First-principles data

With PBEsol, we obtain for ilmenite-type MgGeO3 (R-3) (-2% uniaxial strain along [0001]) an elastic strain energy of 3.230 meV per atom and a tension-positive uniaxial stress of -5.280 GPa.

Calculations on RbK2NaCl4 (P2/m) with LDA yield a calculated minimum direct band gap of 4.764 eV.

With AM05, we obtain for the Sc-Pd-Cu compound Sc2PdCu (P4/mmm) a volume per atom of 17 Å^3/atom.

Calculations on Be2CdZnO4 (beryllium cadmium zinc oxide) (P3m1) with GAM (remark: doubtful) yield an average high-frequency dielectric constant of 4.408 and a direction-averaged n(0) of 2.100.

In experiments on unstrained PbO2 (P42/mnm), the highest zone-centre phonon is 653 cm⁻¹ (Raman). Calculations on PbO2 (lead oxide) (I4/m) (ε_[110] = -3%, uniaxial) with HSE06 (remark: without LO-TO splitting) yield a highest-frequency Γ mode without LO–TO splitting of 661 1/cm.

With DSH, we obtain for Ba3Sb2O8 (R-3m) (ε_biax = +2.4% in the (0001) plane) a calculated band gap of 6.4 eV.

With vdW-DF3-opt1, we obtain for Sr2Al2Si2P3N3 (P1) (remark: doubtful: it includes the strain energy of another functional's geometry) an E_form of -1.0 eV/atom.

Calculations on BeHgMg2S4 (R3m) with sX-LDA yield a calculated band gap of 1.9 eV.